DFT results

* HfZr2TiS8 [I-42m]: r²SCAN (remark: without LO-TO splitting) highest phonon wavenumber at q = 0 (without LO–TO splitting) 406 cm⁻¹
* Y2GaVO7 [Cm, monoclinic]: SevenNet-l3i5 (machine-learned potential) (remark: without LO-TO splitting) highest phonon wavenumber at q = 0 (without LO–TO splitting) 912 cm⁻¹
* B2 ScRu, under uniaxial strain of -2.4% in the [001] direction: MACE-MPA-0 (machine-learned potential) (remark: without LO-TO splitting) highest phonon wavenumber at q = 0 (without LO–TO splitting) 174 cm⁻¹
* pyrite-type PdSb2: LDA (remark: without LO-TO splitting) highest phonon wavenumber at q = 0 (without LO–TO splitting) 203 cm⁻¹
* PtAu [P4/mmm, tetragonal], (110) plane strained biaxially by +1%, remaining dimensions unchanged: PET-OMAD-S (machine-learned potential) (remark: without LO-TO splitting) highest phonon wavenumber at q = 0 (without LO–TO splitting) 166 cm⁻¹
* rock-salt InN: PBE (remark: without LO-TO splitting) highest phonon wavenumber at q = 0 (without LO–TO splitting) 248 cm⁻¹ [measured: InN (F-43m): highest zone-centre phonon = 457 cm⁻¹ (film, Raman scattering)]
* 4H-Ge, strained +1.12% in shear between [1-100] and [0001]: PET-OMat-S (machine-learned potential) (remark: without LO-TO splitting) highest phonon wavenumber at q = 0 (without LO–TO splitting) 278 cm⁻¹ [measured: unstrained Ge (diamond, Fd-3m): highest zone-centre phonon = 300.7 cm⁻¹ (single crystal, 298 K, Raman scattering)]
* Au3VSe3S [R3m, rhombohedral]: SevenNet-l3i5 (machine-learned potential) (remark: without LO-TO splitting) highest phonon wavenumber at q = 0 (without LO–TO splitting) 378 cm⁻¹
* NaYAsBr [P4/mmm, tetragonal], (001) plane strained biaxially by -2%: optB88-vdW (remark: without LO-TO splitting) highest phonon wavenumber at q = 0 (without LO–TO splitting) 216 cm⁻¹
* rock-salt TiC [Fm-3m], +1.5% biaxial strain in the (001) plane: MEAM (force field) (remark: without LO-TO splitting) highest phonon wavenumber at q = 0 (without LO–TO splitting) 729 cm⁻¹
* zinc-blende SiGe, (110) plane strained biaxially by +1.2%: Tersoff (force field) (remark: without LO-TO splitting) highest phonon wavenumber at q = 0 (without LO–TO splitting) 442 cm⁻¹ [measured: Si0.5Ge0.5 (diamond-type random alloy, Fd-3m): highest zone-centre phonon = 490 cm⁻¹ (film, 300 K, Raman scattering)]
* Pb2HfTiO6 [Pmm2, orthorhombic]: SevenNet-0 (machine-learned potential) (remark: without LO-TO splitting) highest phonon wavenumber at q = 0 (without LO–TO splitting) 686 cm⁻¹
* HfCo2 [Fd-3m, cubic], at 12 GPa: PBE (remark: without LO-TO splitting) highest phonon wavenumber at q = 0 (without LO–TO splitting) 357 cm⁻¹
* TaB [Fm-3m, cubic], fixed TaC cell: RPBE (remark: without LO-TO splitting) highest phonon wavenumber at q = 0 (without LO–TO splitting) 646 cm⁻¹
* SnO2 [P3221, trigonal]: PBE (remark: without LO-TO splitting) highest phonon wavenumber at q = 0 (without LO–TO splitting) 753 cm⁻¹ [measured: SnO2 (rutile, P42/mnm): highest zone-centre phonon = 776 cm⁻¹ (single crystal, B2g, Raman)]
* HfZrNb2O8 [Pmm2]: SevenNet-l3i5 (machine-learned potential) (remark: without LO-TO splitting) highest phonon wavenumber at q = 0 (without LO–TO splitting) 608 cm⁻¹
* B2 MgSc [Pm-3m, cubic], fixed MgLu cell: vdW-DF-cx (remark: without LO-TO splitting) highest phonon wavenumber at q = 0 (without LO–TO splitting) 238 cm⁻¹
* NiCoAl2 [P4/mmm], on the lattice of RuCoAl2: PBEsol (remark: without LO-TO splitting) highest phonon wavenumber at q = 0 (without LO–TO splitting) 356 cm⁻¹
* YLuO3 [P3m1, trigonal], fixed LaLuO3 cell: PBEsol (remark: without LO-TO splitting) highest phonon wavenumber at q = 0 (without LO–TO splitting) 477 cm⁻¹
* TlCaCl3 [Pm-3m, cubic]: LDA (remark: without LO-TO splitting) highest phonon wavenumber at q = 0 (without LO–TO splitting) 335 cm⁻¹
* GaBP2 [P3m1, trigonal], (0001) plane strained biaxially by +2%: PW91 (remark: without LO-TO splitting) highest phonon wavenumber at q = 0 (without LO–TO splitting) 690 cm⁻¹
* K2Au2I3Cl3 [Fmm2, orthorhombic]: PET-MAD-S 1.6+D3(BJ) (machine-learned potential) (remark: without LO-TO splitting) highest phonon wavenumber at q = 0 (without LO–TO splitting) 343 cm⁻¹
* GaAl2N3 [P3m1, trigonal]: PBEsol (remark: without LO-TO splitting) highest phonon wavenumber at q = 0 (without LO–TO splitting) 773 cm⁻¹
* AgAu2Pt [F-43m, cubic]: RPBE (remark: without LO-TO splitting) highest phonon wavenumber at q = 0 (without LO–TO splitting) 149 cm⁻¹
* Pb2ZrHfO6 [P4mm, tetragonal]: PBE (remark: without LO-TO splitting) highest phonon wavenumber at q = 0 (without LO–TO splitting) 756 cm⁻¹
* KTaO3 [Pm-3m, cubic]: PBE (remark: without LO-TO splitting) highest phonon wavenumber at q = 0 (without LO–TO splitting) 506 cm⁻¹ [measured: highest zone-centre phonon = 838 cm⁻¹ (cubic perovskite, 232 K, infrared reflectance)]
* Th2Ag [I4/mcm, tetragonal]: SevenNet-l3i5 (machine-learned potential) (remark: without LO-TO splitting) highest phonon wavenumber at q = 0 (without LO–TO splitting) 158 cm⁻¹
* K2TaNbO6 [P4/mmm], +2.4% uniaxial strain along [001], other dimensions held: PBE (remark: without LO-TO splitting) highest phonon wavenumber at q = 0 (without LO–TO splitting) 697 cm⁻¹
* GaAlN2 [P3m1, trigonal]: PBE (remark: without LO-TO splitting) highest phonon wavenumber at q = 0 (without LO–TO splitting) 684 cm⁻¹
* Ga3Te4 [Fd-3m, cubic]: LDA (remark: without LO-TO splitting) highest phonon wavenumber at q = 0 (without LO–TO splitting) 185 cm⁻¹
* O3-NaScO2 [R-3m], -1.2% uniaxial strain along [0001]: PET-MAD-S 1.6+D3(BJ) (machine-learned potential) (remark: without LO-TO splitting) highest phonon wavenumber at q = 0 (without LO–TO splitting) 543 cm⁻¹
* LaYOsMg [F-43m, cubic]: PET-MAD-S 1.6 (machine-learned potential) (remark: without LO-TO splitting) highest phonon wavenumber at q = 0 (without LO–TO splitting) 252 cm⁻¹